Calculated properties

Formula & Symmetry & Case & Theory & Remark & Result & measured \\
\hline
wolframite-type NiWO$_4$ & - & -2% biaxial strain parallel to (001) & TASK & not the ground state & highest spin magnetic moment among all atomic sites 1.695 μ_B & unstrained NiWO4 (P2/c): ordered moment = 2.25 μB (single crystal, for Ni, single-crystal neutron diffraction) \\
Ag$_4$Zn$_2$SnGeS$_8$ & P1 & - & HISS & - & orientationally averaged effective hole mass (harmonic average) 0.571 m₀; enthalpy of mixing ΔH$_{mix}$ from the Pc end members Ag$_2$ZnSnS$_4$ and Ag$_2$ZnGeS$_4$ 2.371 meV atom⁻¹ & - \\
Hf$_2$NiAl & Pmm2 & - & HISS & - & D(E) averaged from about 0.2 eV below to about 0.2 eV above E$_F$ 0.527 states/eV per atom; average Fermi velocity 3.631 10⁵ m/s & - \\
NaLiCdSnTe$_4$ & I$\bar{4}$ & - & GGA-PBEsol & - & direction-averaged optical dielectric constant 7.178; static refractive index n(0) averaged over directions 2.679 & - \\
Mg$_3$ZrCu$_4$ & Im$\bar{3}$m & - & PET-OMat-S (machine-learned potential) & without LO-TO splitting & highest optical phonon frequency at Γ 262 1/cm & - \\
Al$_2$CO & R$\bar{3}$m & - & PET-OMat-S (machine-learned potential) & - & lowest q = 0 optical phonon frequency ν$_{opt}$ (minus sign if imaginary) 144.1 1/cm; lattice thermal conductivity (κ$_{xx}$ + κ$_{yy}$ + κ$_{zz}$)/3 at room temperature 11.74 W/mK; lattice thermal conductivity perpendicular to the c axis at room temperature 12.09 W/mK; c-axis lattice thermal conductivity at room temperature 11.04 W/mK; directionally averaged lattice thermal conductivity at room temperature without isotope scattering 11.75 W/mK & - \\
SrCaNCl & P$\bar{3}$m1 & - & GGA-PBEsol & - & m$_e$* 0.75 m₀ & - \\
MgIn$_2$Se$_4$ & R$\bar{3}$m & - & r²SCAN+D3(BJ) & - & cell volume per atom 27.1 A^3/atom & - \\
In2Ga2N3As & Pmm2 & on the lattice of In2Al2N3As & LAK & - & theoretical electronic band gap 0.00 eV & - \\
ZrPtO$_4$ & I4$_1$md & - & GGA-PBEsol & - & formation energy per atom -1.95 eV atom⁻¹ & - \\
ordered BaS$_{0.5}$Te$_{0.5}$ & P4/mmm & - & SG4 & without LO-TO splitting & highest optical phonon frequency at Γ 135 1/cm & - \\
Ga2S3 & R-3c & - & r²SCAN & - & theoretical electronic band gap 1.05 eV & Ga2S3 (α): optical gap = 3.42 eV (77 K) \\
KLaSi$_2$O$_6$ & Fm$\bar{3}$m & - & LC-ωPBE & - & bulk modulus B$_0$ 253 GPa & - \\
Hf$_4$O$_2$AsTe & P$\bar{6}$m2 & - & r²SCAN+D3(BJ) & - & D(E) averaged from about 0.2 eV below to about 0.2 eV above E$_F$ 0.551 states/eV per atom & - \\
Mo$_2$NbSi$_2$ & P4/mbm & - & HSE & - & theoretical electronic band gap 0.00 eV & - \\
Hf$_3$ZrNb$_2$N$_6$ & P$\bar{6}$m2 & - & r²SCAN & - & cell volume per atom 11.3 A^3/atom & - \\
dhcp Pd & - & uniaxial [11$\bar{2}$0] strain of +1.6% & r²SCAN & - & D(E) averaged from about 0.2 eV below to about 0.2 eV above E$_F$ 2.065 states/eV per atom; average Fermi velocity 2.424 10⁵ m/s; ΔE vs. the undeformed cell 0.609 meV atom⁻¹; axial stress under uniaxial loading (tensile positive) 0.758 GPa & - \\
Cu2FeBr4 & I-42m & - & GGA-PBEsol & - & D(E) averaged from about 0.4 eV below to about 0.4 eV above E$_F$ 0.422 states/eV per atom; Hill shear modulus 10.40 GPa; Young's modulus E in the Hill approximation 27.18 GPa; highest zone-center phonon frequency of the computed cell 237.8 1/cm; highest spin magnetic moment among all atomic sites 3.237 μ_B; isotropic Poisson ratio (VRH) 0.306 & - \\
ordered PbS$_{0.6}$Se$_{0.4}$ & Immm & - & HSE & - & theoretical minimum direct energy gap 0.674 eV & - \\
Sr$_2$Fe$_2$OSe$_2$F$_2$ & I4/mmm & pressurized to 12 GPa & GGA-PBEsol & - & magnetic moment 0.51 μB/atom & - \\
CaCuAl$_4$Ge$_2$ & R$\bar{3}$m & - & r²SCAN & without LO-TO splitting & highest optical phonon frequency at Γ 316 1/cm & - \\
L12 TiRh$_3$ & - & - & r²SCAN & - & lowest q = 0 optical phonon frequency ν$_{opt}$ (minus sign if imaginary) 166.3 1/cm & - \\
YLuH4S4Cl2 & Pm & - & BEEF-vdW & - & m$_e$* 0.86 m₀ & - \\
Rb3TlCl4 & I4/mmm & +3% biaxial strain in the (100) plane, other dimensions held & r²SCAN & - & ΔE vs. the undeformed cell 8.387 meV atom⁻¹; average in-plane stress (tensile positive) 1.150 GPa & - \\
CsO$_3$ & P2$_1$ & - & r²SCAN & - & theoretical electronic band gap 0.00 eV & - \\
SrYF5 & P-1 & - & evGW0@PBEsol & - & theoretical minimum direct energy gap 9.716 eV & - \\
WRe2S5Te & Cm & - & r²SCAN & - & D(E) averaged from about 0.2 eV below to about 0.2 eV above E$_F$ 0.230 states/eV per atom & - \\
Ta$_2$P$_3$ & P$\bar{6}$m2 & lattice fixed to that of Mo$_2$P$_3$ & GGA-PBEsol & doubtful & ρ$_{0λ}$ along c 20.28 10⁻¹⁶ Ω m² & - \\
wurtzite MgSe & - & -1.2% biaxial strain parallel to (10$\bar{1}$0) & WC & - & cell volume per atom 25.9 A^3/atom & - \\
VSn$_2$Se$_4$Te$_2$ & C2/m & - & HSE & not the ground state; doubtful: it includes the strain energy of another functional's geometry & formation energy per atom -0.40 eV atom⁻¹ & - \\
Mg$_2$HfZrN$_4$ & P2/m & +2.4% biaxial strain parallel to (010) & GGA-PBEsol & - & theoretical minimum direct energy gap 1.006 eV & - \\
MnTe & Cmc2$_1$ & uniaxial [100] strain of +1.6% & HSE & - & magnetic moment 0.00 μB/atom & - \\